{"compound": "C8H10P2", "space_group": "P21/c, monoclinic", "system": "under 4 GPa pressure", "method": "r2SCAN+D3(BJ)", "remark": "doubtful", "CBM effective mass [m_0]": 1.59}
{"compound": "Zr4ZnCdC", "space_group": "P-1, triclinic", "method": "MACE-MPA-0 (machine-learned potential)", "volume [Å3/atom]": 19.1}
{"compound": "CsCl-type AgLi", "space_group": "Pm-3m", "method": "AM05", "remark": "without LO-TO splitting", "maximum zone-center phonon frequency (no LO-TO splitting) [cm^-1]": 341}
{"compound": "Ge7Se6Te", "space_group": "C2/m", "method": "HSE06", "theoretical VBM–CBM gap [eV]": 0.26}
{"compound": "rock-salt GaTe", "space_group": "Fm-3m, cubic", "system": "+1% axial strain in the [110] direction", "method": "r²SCAN", "volume [Å3/atom]": 25.2, "measured": "unstrained GaTe (C2/m): volume 29.94 Å³/atom (diffraction)"}
{"compound": "MnCo4Al5", "space_group": "P4/mmm, tetragonal", "method": "SevenNet-0 (machine-learned potential)", "ΔEf [eV per atom]": -0.57}
{"compound": "Ba2Bi2O5", "space_group": "P21/c, monoclinic", "system": "under 3 GPa pressure", "method": "r2SCANh", "theoretical Eg^dir [eV]": 2.935}
{"compound": "SrSe", "space_group": "Pm-3m, cubic", "system": "same cell size and shape as BaSe", "method": "WC", "CBM effective mass [m_0]": 0.40}
{"compound": "tetragonal Nb5Ge3", "system": "biaxially strained by +1% in the (100) plane, cell otherwise fixed", "method": "HSE06", "theoretical VBM–CBM gap [eV]": 0.00, "measured": "unstrained Nb5Ge3 (I4/mcm): band gap 0 eV (a metal, no gap)"}
{"compound": "AgGe2P3", "space_group": "Imm2, orthorhombic", "method": "PET-OMAD-S (machine-learned potential)", "frequency of the lowest Γ-point optical mode (negative values denote imaginary frequencies) [cm^-1]": 65.43}
{"compound": "Nb6Cr5Ni", "space_group": "Immm, orthorhombic", "method": "HISS", "volume [Å3/atom]": 14.5}
{"compound": "In3Al2N2As3", "space_group": "R3m, rhombohedral", "system": "biaxially strained by +2.4% in the (0001) plane, cell otherwise fixed", "method": "r²SCAN", "average nearest-neighbor distance [Å]": 2.280, "minimum first-shell distance around In [Å]": 2.164, "maximum first-shell In–neighbour separation r_max [Å]": 2.623}
{"compound": "Nb4InGaC2", "space_group": "P-6m2", "system": "-2.4% biaxial strain in the (0001) plane", "method": "optB88-vdW", "theoretical VBM–CBM gap [eV]": 0.00}
{"compound": "Hg2NCl", "space_group": "P63/mmc, hexagonal", "method": "PET-MAD-S 1.6 (machine-learned potential)", "volume [Å3/atom]": 26.5}
{"compound": "Pt3Al5", "space_group": "Cmmm, orthorhombic", "method": "EAM (force field)", "remark": "doubtful: it relaxed to a cell whose proportions differ from the given one's by over 8%", "volume [Å3/atom]": 15.3}
{"compound": "Pd2Rh2Cu", "space_group": "Cmcm, orthorhombic", "system": "same cell size and shape as Ni2Pd2Cu", "method": "r²SCAN", "DOS within ~0.2 eV of EF [states/eV per atom]": 1.342}
{"compound": "V4GaSi", "space_group": "P4/mmm, tetragonal", "method": "PET-MAD-S 1.6 (machine-learned potential)", "ΔEf [eV per atom]": -0.34}
{"compound": "SnPtTe4", "space_group": "Imma", "method": "r²SCAN", "volume [Å3/atom]": 31.9}
{"compound": "La2Sc4Bi2S", "space_group": "Cm, monoclinic", "method": "HSE12s", "DOS within ~0.2 eV of EF [states/eV per atom]": 0.757}
{"compound": "Nb4Cu3", "space_group": "P6/mmm, hexagonal", "method": "HISS", "DOS within ~0.2 eV of EF [states/eV per atom]": 0.645, "GH [GPa]": 69.79, "modulus of elasticity (Hill average) [GPa]": 185.1, "elastic stiffness constant C11 [GPa]": 267.5, "elastic stiffness constant C12 [GPa]": 160.8, "elastic stiffness constant C13 [GPa]": 98.20}
{"compound": "ordered TiBr2.5Cl0.5", "space_group": "Amm2, orthorhombic", "method": "rVV10", "volume [Å3/atom]": 27.5}
{"compound": "RbSbF4", "space_group": "C2, monoclinic", "system": "same cell size and shape as CsSbF4", "method": "PBEsol", "remark": "doubtful: two programs disagree under PBEsol", "directionally averaged hole effective mass (harmonic mean) [m_0]": 7.149}
{"compound": "Mn3AlTe6", "space_group": "Pm, monoclinic", "method": "PBEsol", "remark": "doubtful: the average over energy may be far from the value at the Fermi level itself, and can even change the other way", "DOS within ~0.2 eV of EF [states/eV per atom]": 0.500}
{"compound": "NaCu3S2", "space_group": "R-3m, rhombohedral", "method": "PBEsol", "DOS within ~0.2 eV of EF [states/eV per atom]": 0.098}
{"compound": "Ti4InAs3", "space_group": "P63/mmc", "system": "+2% biaxial strain in the (11-20) plane", "method": "r²SCAN", "DOS within ~0.4 eV of EF [states/eV per atom]": 0.656, "total energy per atom referenced to zero strain [meV atom⁻¹]": 7.609, "mean biaxial stress (tension positive) [GPa]": 3.445}
{"compound": "Sc3Co4Hg", "space_group": "R-3m, rhombohedral", "method": "SevenNet-0 (machine-learned potential)", "volume [Å3/atom]": 15.4}
{"compound": "Ag2CdSiSe2Te2", "space_group": "Cm, monoclinic", "method": "r²SCAN", "volume [Å3/atom]": 28.5}
{"compound": "SnTe3", "space_group": "P4/nmm, tetragonal", "method": "OFR2", "volume [Å3/atom]": 31.1}
{"compound": "Hf2SnO", "space_group": "Fdd2, orthorhombic", "system": "under 8 GPa pressure", "method": "HSE06", "theoretical VBM–CBM gap [eV]": 0.00}
{"compound": "Cu4FeSi2S7", "space_group": "C2, monoclinic", "method": "HSE06", "remark": "not the ground state", "volume [Å3/atom]": 18.1}
{"compound": "Y2Pb", "space_group": "P4/nmm, tetragonal", "system": "same cell size and shape as Y2Sb", "method": "PBEsol", "elastic stiffness constant C44 [GPa]": 33.73, "Poisson's ratio (Hill)": 0.266, "speed of sound (longitudinal, polycrystalline) [km s⁻¹]": 4.009, "polycrystalline transverse sound velocity [km s⁻¹]": 2.265, "elastic-constant Debye temperature TD [K]": 249.4}
{"compound": "SnSSe", "space_group": "P63mc, hexagonal", "method": "r2SCAN+rVV10", "unit-cell parameter a [Å]": 3.745, "lattice parameter c [Å]": 12.24, "calculated density [g/cm^3]": 5.132, "average nearest-neighbor distance [Å]": 2.631}